DFT results

## Ti₆Mn₃Al₂Tl (space group Cmmm)
r2SCAN results
density of states within about 0.4 eV of the Fermi energy: 0.488 states/eV per atom

## Mg₂Cd₃S₅ (space group R3m)
mTASK results
theoretical smallest direct gap: 3.611 eV

## AlB₃As₄ (space group R3m), at 10 GPa
HSE12 results
remark: doubtful
theoretical smallest direct gap: 2.096 eV

## Sn₄CdPbS₂Te₄ (space group Cm)
r2SCAN results
K0: 17 GPa

## Ga₂SeTe₂ (space group Cc), -1.5% biaxial strain in the (010) plane
GW (G0W0@r²SCAN) results
theoretical band gap Eg: 2.09 eV
experimental value: unstrained Ga2SeTe2 (defect zincblende, vacancies without long-range order, F-43m): band gap = 1.27 eV (optical transmission and reflectance)

## ScAgSe₂ (space group P4̄2₁m)
PBEsol results
CBM effective mass: 0.72 m₀

## InSn₃C₃N (space group Pm)
r2SCAN results
CBM effective mass: 0.08 m₀

## In₆P₅Sb (space group P3m1)
PET-OMat-S (machine-learned potential) results
elastic stiffness constant C44: 23.43 GPa
polycrystalline Poisson's ratio ν (Hill average): 0.284
Vickers hardness HV from an empirical formula: 3.966 GPa
aggregate compressional wave velocity VP: 4.271 km/s
transverse elastic wave velocity in the polycrystal: 2.345 km/s
θD from the mean sound velocity: 256.4 K

## CeZn2GaAl (space group Imm2)
r2SCAN results
mean atomic volume: 19.1 Å3/atom

## Nb₄CN₃ (space group P3̄m1)
PBEsol results
E_form: -1.15 eV/atom

## LaZnGa₂Al₄ (space group P4/mmm)
PET-MAD-S 1.6 (machine-learned potential) results
remark: without LO-TO splitting
ω_max(Γ): 342 cm-1

## Ag₂Mg₂In₂TeSe₅ (space group P1)
PBEsol results
E_form: -0.58 eV/atom

## Hf₂TaIr (space group P4/mmm)
PBEsol results
lowest zone-center optical phonon frequency (negative if imaginary): 104.3 cm-1

## RbAuF6 (space group R-3)
vdW-DF-C09 results
remark: without LO-TO splitting
ω_max(Γ): 593 cm-1

## La₃Zn₂Ga (space group P4/mmm)
HSEsol results
density of states within about 0.2 eV of the Fermi energy: 0.883 states/eV per atom

## Ti₃Cu₂Al (space group P4/mmm)
vdW-DF-cx results
remark: doubtful: it includes the strain energy of another functional's geometry
E_form: -0.17 eV/atom

## AlB₃N₄ (space group P4̄3m), -1.5% uniaxial strain along [111]
LDA results
theoretical smallest direct gap: 3.353 eV

## Zn3GaAlS6 (space group R3m)
PBEsol results
mean atomic volume: 19.0 Å3/atom

## Si₆CSn₂Ge₃ (space group C2), +1.6% biaxial strain in the (001) plane, other dimensions held
HISS results
theoretical band gap Eg: 0.73 eV

## palladium dioxide (space group P3̄m1)
PET-MAD-S 1.6+D3(BJ) (machine-learned potential) results
elastic stiffness constant C44: 26.00 GPa
polycrystalline Poisson's ratio ν (Hill average): 0.241

## K₂TlTaSe₄ (space group I4̄2m), -3.6% biaxial strain in the (001) plane
HSE06 results
theoretical smallest direct gap: 2.824 eV

## KVTe3 (space group C2221)
vdW-DF-cx results
remark: doubtful: it includes the strain energy of another functional's geometry
E_form: -0.52 eV/atom

## niobium iron antimonide half-Heusler, -2% biaxial strain in the (001) plane
PET-MAD-S 1.6 (machine-learned potential) results
Tr(κL)/3 at 300 K: 30.41 W/m-K
lattice thermal conductivity κ⊥ (normal to c) at 300 K: 30.73 W/m-K
lattice thermal conductivity κL along c at 300 K: 29.76 W/m-K
orientation-averaged phonon thermal conductivity at 300 K for isotopically pure material: 30.73 W/m-K
experimental value: unstrained NbFeSb (F-43m): thermal conductivity = 17 W/(m K) (polycrystal, 295 K)

## CaHfN₂ (space group P4/nmm)
r2SCAN results
mean atomic volume: 15.7 Å3/atom

## AlB₃Sb₂As₂ (space group Cm)
B3LYP+SOC results
remark: doubtful: it includes the strain energy of another functional's geometry
mixing energy relative to AlB₃As₄ and AlB₃Sb₄ in the Cm structure: 94.30 meV per atom

## Cd3Zn2Se4Te (space group Cm), at 6 GPa
HSE06 results
theoretical smallest direct gap: 1.788 eV

## Mg₂ZrAu₄Ge (space group P4/mmm)
PBEsol results
elastic stiffness constant C33: 144.8 GPa
elastic stiffness constant C44: 38.65 GPa
polycrystalline Poisson's ratio ν (Hill average): 0.364
aggregate compressional wave velocity VP: 3.567 km/s
transverse elastic wave velocity in the polycrystal: 1.650 km/s
θD from the mean sound velocity: 211.2 K

## GaBP2 (space group P-4m2), -1.6% uniaxial strain along [100]
r2SCAN results
E(ε) − E(0): 2.936 meV per atom
uniaxial stress (tension positive): -3.754 GPa

## MgScNO (space group Pmma)
PBEsol results
directionally averaged hole effective mass (harmonic mean): 0.552 m₀
Voigt–Reuss–Hill shear modulus: 62.12 GPa
polycrystalline Young's modulus (Hill): 162.7 GPa
polycrystalline Poisson's ratio ν (Hill average): 0.310
aggregate compressional wave velocity VP: 8.186 km/s

## Cd₄Zn₃S₅Te₂ (space group R3m), -0.5% biaxial strain in the (0001) plane
Stillinger-Weber (force field) results
remark: without LO-TO splitting
ω_max(Γ): 434 cm-1

## Cd₂ZnSeS₂ (space group Cmc2₁)
r2SCAN results
E_form: -0.84 eV/atom

## barium stannate (space group R3̄c)
r2SCAN results
E_form: -2.46 eV/atom